Computed values

crystal & space group & method & volume [Å3/atom] & experiment \\
\hline
K2BaSnTe4 & No. 121 & r2SCAN+rVV10 & 36.9 & - \\
In2VO5 & No. 62 & r2SCAN meta-GGA & 11.7 & volume 11.62 Å³/atom (diffraction) \\
KZnSb & P63/mmc & HSE06 hybrid DFT & 31.8 & volume 31.24 Å³/atom (diffraction) \\
BaZr2O5 & No. 62 & HSE06 hybrid DFT & 15.5 & - \\